r2SCAN-L gives IrCoGe₂Si₂ (space group No. 166) a theoretical bandgap of 0.00 eV.
r2SCAN+rVV10 gives nickel carbide (space group No. 182) (ε_biax = +2.25% in the (101̄0) plane) a theoretical bandgap of 0.00 eV.
HSE06 predicts that stannite Cu₂CdSnTe₄ ([100] axis strained uniaxially by +1.5%) has a theoretical bandgap of 0.63 eV.
GW (G0W0@HSE06) predicts that C10H6O6 (space group C2/c) (at 0.5 GPa) has a theoretical bandgap of 5.00 eV.
HISS predicts that Hf₃MnPd₁₂ (space group No. 123) ([001]–[110] shear strain: +3%) has a theoretical bandgap of 0.00 eV.
WC gives GaBiO₄ (space group No. 65) a theoretical bandgap of 0.00 eV.
RS-DDH+SOC predicts that gallium tantalate (space group No. 44) has a theoretical bandgap of 4.45 eV. Measurements on GaTaO4 (P2/c) find a band gap of 4.61 eV (powder, diffuse reflectance).
sX-LDA gives Th₄N₂Bi₂SO (space group No. 21) a theoretical bandgap of 0.30 eV.
GFN1-xTB (tight binding) gives Ge3Si6C (space group R3m) a theoretical bandgap of 0.00 eV.
r²SCAN gives L21 NbCo₂Al (at 8 gigapascals) a theoretical bandgap of 0.00 eV.
GW (G0W0@HSE06) predicts that Na₃Ba₃As₂Bi (space group No. 189) has a theoretical bandgap of 1.65 eV.
GGA-PBEsol predicts that V6C3N (space group R3) has a theoretical bandgap of 0.00 eV.